crystal & space group & case & theory & remark & theoretical smallest direct gap [eV] & experiment \\
\hline
Ga$_{2}$InAs$_{2}$P & P3m1 & - & PBE & doubtful: the gap is so narrow that the bands may be crossed or inverted & 0.121 & - \\
LiAlO2 & P41212 & - & HSE06@PBE & - & 6.442 & - \\
ordered Mg$_{0.5}$Cd$_{0.5}$Cl$_{2}$ & - & 2D slab & PW91 & - & 4.430 & - \\
LaRbS₂ & R3̄m, no. 166 & under biaxial strain of +1.2% in the (101̄0) plane & PBEsol & - & 2.713 & - \\
rhombohedral double perovskite TaBiBa$_{2}$O$_{6}$ & - & -2% (0001) biaxial strain & PBE & - & 2.628 & TaBiBa2O6 (R-3): band gap 3.2 eV (film, 40 nm, optical absorption) \\
SnHf$_{2}$Cd$_{3}$O$_{9}$ & P3m1 & - & PBEsol & - & 0.393 & - \\
ordered In$_{0.5}$Ga$_{1.5}$O$_{3}$ & R3 & - & revPBE & - & 2.064 & In0.5Ga1.5O3 (alloy, monoclinic beta-Ga2O3 type (dominant), C2/m): band gap 4.55 eV (film) \\
cubic ZrBaO$_{3}$ & - & uniaxial strain ∥ [110]: -2.4% & GW (G0W0 from PBE) & - & 4.640 & unstrained ZrBaO3 (cubic perovskite, Pm-3m): smallest direct gap 5.3 eV (Γ-Γ) \\
GaSc$_{3}$O$_{6}$ & R3 & +3% (11$\bar{2}$0) biaxial strain & BLYP & - & 4.238 & - \\
HfSnCl8 & P2 & -4.5% uniaxial strain along [100] & PBE0@PBE & - & 4.666 & - \\
ordered Ge$_{0.25}$Si$_{0.75}$ & C2/m & - & HSE06@PBE & - & 1.435 & - \\
AlGa$_{2}$P$_{2}$As & I$\bar{4}$m2 & - & PBE0@PBE & - & 2.843 & - \\
gamma-Si$_{3}$N$_{4}$ & - & -1.6% (001) biaxial strain & PBEsol & - & 3.259 & unstrained Si3N4 (cubic spinel, Fd-3m): band gap 4.8 eV (powder, soft X-ray absorption and emission spectroscopy) \\
SnS2 & Fd-3m & +0.8% uniaxial strain along [111] & PBE0@PBE & - & 2.820 & unstrained SnS2 (P-3m1): smallest direct gap 2.88 eV (optical measurement) \\
Ti2N2ClBr & Pmm2 & - & r²SCAN & - & 0.955 & - \\
InGa3Al2As6 & C2 & +1.8% shear strain between [001] and [010] & HSE06@PBE & - & 1.118 & - \\
ZrO2 & P42/nmc & -2.4% biaxial strain in the (001) plane & HSE06 & - & 6.013 & ZrO2 (tetragonal, P42/nmc): smallest direct gap 5.87 eV (film, nanostructure, 5 nm layers in Al2O3 nanolaminate, Al2O3 absorption subtracted, optical transmission and reflection) \\
BiSbSeTe$_{2}$ & - & 2D slab & WC & - & 1.023 & - \\
V$_{2}$Sn$_{3}$O$_{8}$ & - & 2D slab, +3.6% in-plane biaxial strain & r2SCAN+rVV10 & - & 2.384 & - \\
Al$_{3}$Ga$_{3}$PAs$_{5}$ & P3m1 & constrained to the In$_{3}$Al$_{3}$PAs$_{5}$ lattice & HSE06 & - & 1.316 & - \\
ordered In$_{0.2}$Al$_{0.8}$Sb & R3m & under an applied pressure of 3 GPa & PBE0 & - & 2.299 & - \\
cubic perovskite SnPbO$_{3}$ & - & - & GW (G0W0 from PBE) & - & 3.282 & SnPbO3 (Fd-3m): band gap 2.8 eV (powder, UV-vis diffuse reflectance) \\
cubic perovskite TiPbO$_{3}$ & - & Pmmm initial structure & HSE06 & - & 2.709 & - \\
TaScO$_{4}$ & I4$_{1}$/a & under +1.12% shear between [110] and [001] & r²SCAN & - & 4.577 & - \\
rock salt SrO & - & uniaxial strain ∥ [001]: -1% & HSE06@PBE & - & 5.065 & unstrained SrO (NaCl type, Fm-3m): smallest direct gap 5.79 eV (single crystal, 2 K, direct gap at X point) \\
MgCdZn4O6 & P2/m & +1.6% biaxial strain in the (001) plane, other dimensions held & PBE & - & 0.945 & - \\
wurtzite GaP & - & - & GW (G0W0 from PBE) & - & 2.154 & GaP (P63mc): band gap 2.19 eV (nanostructure, film, 10 K, photoluminescence excitation) \\
ordered LaSc$_{0.5}$Al$_{0.5}$N$_{2}$ & R3m & - & LAK & - & 0.716 & - \\
ordered W$_{0.5}$Mo$_{0.5}$O$_{3}$ & Pmm2 & uniaxial strain ∥ [100]: +3% & HSE06@PBE & - & 2.357 & - \\
InBN2 & R-3m & - & HSE06@PBE & - & 1.444 & - \\
ordered W$_{0.5}$Mo$_{0.5}$S$_{1.75}$Se$_{0.25}$ & Pm & - & HSEsol & - & 1.850 & - \\
LiAuO & Fddd & at 10 GPa & HSE06@PBE & - & 0.524 & - \\